First-principles data

[r2SCAN] trigonal PbGeSeO6 in P312, fixed PbGeTeO6 cell: G_VRH = 51.74 GPa, Hill Young's modulus E_H = 130.2 GPa, elastic constant C11 = 222.0 GPa, elastic constant C12 = 78.30 GPa, elastic constant C13 = 38.43 GPa
[HSE12s] Rh2Mg3 in P-3m1: density of states N(E) averaged over approximately E_F ± 0.2 eV = 0.243 states/eV per atom
[HSE06] triclinic TiGeSe4O12 in P-1: computed minimum direct band gap = 4.549 eV
[PET-OMat-S (machine-learned potential)] orthorhombic Ni6CrW in Pmm2: E_form = -0.1 eV per atom
[r2SCAN-L] hexagonal SnAl2Mn in P63/mmc: density of states N(E) averaged over approximately E_F ± 0.2 eV = 0.696 states/eV per atom
[HSE06] orthorhombic AlCsSe2 in Immm, pressurized to 8 GPa: computed E_gap = 3.2 eV
[PBEsol+SOC] B19 TiAu in Pmma (remark: doubtful: the result may owe much to the strain of another method's geometry): maximum local spin moment = 0.660 μB [experiment: ordered moment = 0.15 μB (orthorhombic Pmma, for Ti, neutron diffraction)]
[r2SCAN] tetragonal PdRh in I41/amd, uniaxial strain ε = +3% along [001]: cell parameter a = 3.817 angstrom, cell parameter along the c axis = 7.944 angstrom, ρ_calc = 12.01 g cm⁻³, mean nearest-neighbour distance = 2.699 angstrom, min. Pd–1NN distance = 2.699 angstrom, distance from palladium to the furthest atom in its first coordination sphere = 2.754 angstrom
[PET-OMat-S (machine-learned potential)] antifluorite dimagnesium germanide: longitudinal sound speed in the polycrystalline material = 5.730 km/s, shear sound speed (polycrystalline) = 3.482 km/s, Θ_D (elastic) = 409.0 K [experiment: Debye temperature = 488 K (calorimetric, specific heat)]
[evGW@r2SCAN] orthorhombic SnSeTe in I212121: absorption edge at α = 10 μm⁻¹ = 3.030 eV, reflectance R at λ = 589 nm = 22.61 %, refractive index at 589 nm = 2.813, k (589 nm) = 0.000, refractive index at 193 nm = 1.926, k (193 nm) = 1.879
[PET-OMat-S (machine-learned potential)] CrRu6Sn in P4/mmm: elastic constant C44 = 109.8 GPa, Poisson's ratio (Hill) = 0.327, longitudinal sound speed in the polycrystalline material = 5.642 km/s, shear sound speed (polycrystalline) = 2.861 km/s, Θ_D (elastic) = 392.4 K
[MACE-MPA-0 (machine-learned potential)] tetragonal Cu2BeSiTe4 in I-42m: E_form = -0.2 eV per atom
[r2SCAN] Co3Ir2Si5 in C2/m: cell parameter a = 13.05 angstrom, unit-cell parameter b = 3.611 angstrom, cell parameter along the c axis = 5.335 angstrom, ρ_calc = 9.774 g cm⁻³, mean nearest-neighbour distance = 2.315 angstrom, β (conventional cell) = 108.6 deg
[optPBE-vdW] PbGe9 in I-4m2, +1% biaxial strain in the (100) plane: density of states N(E) averaged over approximately E_F ± 0.2 eV = 0.095 states/eV per atom
[r2SCAN] tetragonal Ni5Fe2Nb in I4/mmm, fixed CrFe2Ni5 cell (remark: doubtful: it relaxed to a cell whose proportions differ from the given one's by over 8%): elastic constant C13 = 214.4 GPa, elastic constant C33 = 298.2 GPa, elastic constant C44 = 141.0 GPa, maximum local spin moment = 2.816 μB, Poisson's ratio (Hill) = 0.342, longitudinal sound speed in the polycrystalline material = 6.036 km/s
[r2SCAN] orthorhombic CuLaCaSSe2 in Cmcm: volume = 24 Å3/atom
[PBEsol0] trigonal ordered Sn0.5Si0.5O2 in P312, -3% (0001) biaxial strain: computed E_gap = 4.3 eV
[EAM (force field)] rhombohedral Ag3Co4 in R-3m: bulk modulus B = 147 GPa
[HSE06] tetragonal calcium titanium trioxide, uniaxial strain ε = +2.4% along [100]: electron band mass = 0.79 m_e
[PBEsol] monoclinic Pt4V in C2/m: volume = 15 Å3/atom
[GFN1-xTB (tight binding)] Ag7Al in I4/mmm: bulk modulus B = 99 GPa
[SevenNet-l3i5 (machine-learned potential)] orthorhombic ZrHf2GeSe8 in Cmmm (remark: without LO-TO splitting): highest optical phonon frequency at Γ = 228 1/cm
[PBEsol] tetragonal InPt5Ge in P4/mmm: density of states N(E) averaged over approximately E_F ± 0.2 eV = 0.480 states/eV per atom, G_VRH = 73.23 GPa, Hill Young's modulus E_H = 197.6 GPa, elastic constant C11 = 292.1 GPa, elastic constant C12 = 198.5 GPa, elastic constant C13 = 172.9 GPa
[rev-vdW-DF2] orthorhombic Nb3B4 in Immm, +2.4% (010) biaxial strain: density of states N(E) averaged over approximately E_F ± 0.2 eV = 0.300 states/eV per atom